Simulation summary

BaRhIn2 (Cmcm), (001) surface, 8.0 Å film | PBEsol | density of states within about 0.2 eV of the Fermi level 0.614 states/eV per atom
MgSe (No. 217) | PET-MAD-S 1.6 (machine-learned potential) | bulk modulus 35 GPa [expt.: MgSe (Fm-3m): bulk modulus = 62.8 GPa (powder, energy-dispersive X-ray diffraction under pressure)]
Hf<sub>3</sub>Co<sub>8</sub>Cu (No. 160), neutral Co-site vacancy (V<sub>Co</sub>) (site 4 of 4), 36-atom supercell | PBEsol | density of states within about 0.4 eV of the Fermi level 1.229 states/eV per atom | spin polarisation near the Fermi level -33.61 % | net spin moment of the cell 16.02 μB | largest spin moment on one atom 0.977 μB
Pd4Ag3Te (I4/mmm), neutral Ag-on-Pd antisite, 32-atom cell | PBEsol | density of states within about 0.4 eV of the Fermi level 0.438 states/eV per atom
L12 ZrPt<sub>3</sub> | HSE06 | density of states within about 0.2 eV of the Fermi level 0.095 states/eV per atom
CaPt<sub>2</sub>Ga<sub>2</sub> (No. 129) | r2SCAN | lattice constant a 4.133 Å | lattice constant c 10.86 Å | density 10.20 g/cm³ | mean distance to the nearest neighbour 2.647 Å | shortest distance between two atoms 2.495 Å
ZrPdGe (No. 11), (010) facet, 3.9 Å thick film | r2SCAN+SOC | electron affinity 4.35 eV
In2Ga2S3Te3, sheet | SCAN+rVV10 (remark: doubtful) | ionization potential 5.18 eV
Hf3ZrP4 (P3m1), neutral Hf-on-Zr antisite, 32-atom cell | vdW-DF-cx | density of states within about 0.4 eV of the Fermi level 0.274 states/eV per atom
BaSrRu<sub>2</sub>O<sub>6</sub> (No. 121), (100) facet, 5.6 Å thick film | r2SCAN | mean distance to the nearest neighbour 2.033 Å | distance between the film's outermost nuclei 4.968 Å | shortest distance between two atoms 1.834 Å
RbPbAs (P63mc), Ga substituting for Pb, 1 in 8 | r2SCAN | lattice constant a 4.365 Å | lattice constant c 12.97 Å | mean distance from the doped site to its 3 nearest neighbours 2.439 Å | change in volume per atom 0.123 %
ZrSnSe<sub>2</sub>S<sub>2</sub> (No. 81), neutral Se-on-Sn antisite defect (Se<sub>Sn</sub>) (next to 4 Se), 24-atom supercell, elemental reference states | r2SCAN | formation energy 2.64 eV